First-principles data

| Compound | Symmetry | Case | Theory | Remark | Result | measured |
|---|---|---|---|---|---|---|
| MgZn4Te5 | I-4 | (120) surface | r2SCAN | - | IP 5.55 eV | - |
| Mg2Ni3Si | R-3m | (01-12) surface, no spin | r2SCAN | - | workfunction 4.20 eV | - |
| Co4Pt | I4/m | (101) surface | r2SCAN | - | workfunction 4.31 eV | - |
| AgZn16Si15O48 | P1 | - | r2SCAN | - | largest atom-resolved magnetic moment 0.67 μB; μ0M 0.04 T | - |
| Sr24MgIr7O48 | P-1 | - | HSE06 | the magnetic order is undecided | largest atom-resolved magnetic moment 1.29 μB; μ0M 0.07 T; energy of the lowest non-ferromagnetic order relative to the ferromagnetic state -9 meV per magnetic atom | - |
| Ni16Ti7SbO32 | P-43m | - | HSE06 | the magnetic order is undecided | magnetic moment 0.55 μB per atom | - |
| Ti4CuN2 | R-3m | - | r2SCAN | the magnetic order is undecided | magnetic moment 0.12 μB per atom | - |
| Nb4Zn2C | Fd-3m | - | r2SCAN | - | K0 198 GPa | - |
| Lu2Ni21B6 | Fm-3m | (100) surface, no spin | RPBE | - | surface energy σ 1.89 J m-2 | - |
| Co8(PO4)4BrF3 | P1 | - | r²SCAN+U | - | ρ 4.44 g/cm3; energy relative to competing phases 28 meV atom⁻¹ | - |
| chalcopyrite CdSnP2 | I-42d | - | the study of doping limits (r²SCAN, against HSE06's band edges) | - | EC − EF at the n-type doping limit -0.38 eV; EF − EV at the p-type doping limit 0.15 eV; lower of the n-type and p-type doping limits -0.38 eV | - |
| Mg3MoO6 | R-3 | - | G0W0@r²SCAN | - | theoretical G0W0 band gap 4.34 eV | - |
| BaCu2Al3 | Cmcm | (110) slab | the study of adsorption in HSE06+D4 (starting from r²SCAN+rVV10's structures) | - | hydrogen adsorption energy E_ads at the HSE06-D4 level -0.54 eV | - |
| KCuZrS3 | Cmcm | - | DD-r²SCANH with spin-orbit coupling | - | theoretical band gap 1.68 eV | optical gap 1.4 eV (at an unstated temperature, by diffuse reflectance, on a powder) |
| Ag2MgSiTe4 | I-4 | - | the study of doping limits (r²SCAN, against HSE06's band edges) | - | EF − EV at the p-type doping limit 0.22 eV; EC − EF at the n-type doping limit 0.948 eV | - |
| LaRuSi | P4/nmm | - | r²SCAN+rVV10 | - | magnetic moment 0.00 μB per atom | - |